Calculated properties

crystal; symmetry; case; theory; volume [Å³/atom]; lab value
Cu3Mg3As4; P-43m, #215; -; PET-OMat-S (machine-learned potential); 20; -
In2Rh; I4/mcm; -; SevenNet-0 (machine-learned potential); 21; -
ordered NaCdAs0.5P0.5; P-4m2, #115; -; TPSS; 23; -
Pt5V3; P4/mmm, #123; -; r²SCAN; 14; -
O1-nickel dioxide; -; -1.5% uniaxial strain parallel to [0001]; r2SCAN+D3(BJ); 10; -
ZrGe (zirconium monogermanide); Pnma, #62; external pressure of 2 GPa; OFR2; 18; -
Sc6Zn7; R-3m; -; GGA-PBEsol; 18; -
SnMgB4; P6/mmm, #191; -; mBEEF; 11; -
Tl2TiFCl4; P4/mmm; -; r²SCAN; 28; -
RhV; P4/mmm, #123; +2% uniaxial strain parallel to [100]; HSE; 13; unstrained RhV (P4/mmm): volume = 13.58 Å³/atom (diffraction)
C14H12F4At2N2; P21/c, #14; -; rVV10; 12; -
Cu2Pt2Co; P-3m1, #164; +2.4% uniaxial strain parallel to [0001]; EAM (force field); 13; -
C18H4F4N4Se4; P-1, #2; -; rVV10; 13; -
C4H6O2S2; P-1, #2; -; PET-MAD-S 1.6+D3(BJ) (machine-learned potential); 11; volume = 10.92 Å³/atom (153 K, diffraction)
In2Co2Pd3; C2/m, #12; biaxial ε_∥ = +3%, (100) plane; GGA-PBEsol; 15; -
OsO4; C2/c; at 1.5 GPa; r2SCAN+D3(BJ); 14; OsO4 (C2) at ambient pressure: volume = 16.43 Å³/atom (diffraction)
Sn3InNi2; P42/mcm, #132; -; r2SCAN+rVV10; 20; -
Sn4AlTl3; Cmmm, #65; -; r²SCAN; 28; -
C15H30InN3O3S3; P-1, #2; external pressure of 1.5 GPa; r2SCAN+D3(BJ); 9; -
CrWO6; P4/nmm, #129; -; PET-OMAD-S (machine-learned potential); 14; -
AlNaSiSe4; I-4, #82; -; SCAN; 26; -
TiPtGe; P4/nmm; +0.75% biaxial strain in the (001) plane; GGA-PBEsol; 18; -
C3H6O; P21/c, #14; -; rVV10; 8; volume = 8.06 Å³/atom (293 K, diffraction)
Hg3SeTe2; Cm, #8; Cm configuration; PET-MAD-S 1.6+D3(BJ) (machine-learned potential); 33; -
MoCa2SrN4; Pmn21, #31; external pressure of 8 GPa; GGA-PBEsol; 14; -
HSbSe2; C2/m, #12; -; PET-OMat-S+D3(BJ) (machine-learned potential); 23; -
MnIr5Ta2; Amm2, #38; -; GGA-PBEsol; 14; -
KCl3 (potassium trichloride); R-3m, #166; -; PET-OMAD-S (machine-learned potential); 38; -
ordered Hg0.75Zn0.25S0.25Te0.75; R3m, #160; -; r²SCAN; 31; -
SnCuPd2; P4/mmm, #123; external pressure of 2 GPa; optB88-vdW; 16; -
NiCoZr2Si2; R-3m, #166; -; GGA-PBEsol; 16; -
Sn2Ta; P6422, #181; -; HSE; 20; Sn2Ta (Fddd): volume = 22.04 Å³/atom (diffraction)